Ca₂HfZrO₆ (Fm-3m), pressure: 3 GPa by r²SCAN -> volume per atom 13 Å3/atom
cubic Ag₂O (Pn-3m) by MACE-MPA-0+D3(BJ) (machine-learned potential) -> volume per atom 18 Å3/atom; vs measured: volume 17.50 Å³/atom (diffraction)
Mg3CuO4 (Cm) by LDA -> volume per atom 11 Å3/atom
Cs2S3 (Cmc21) by GGA-PBEsol -> volume per atom 33 Å3/atom; vs measured: volume 34.21 Å³/atom (diffraction)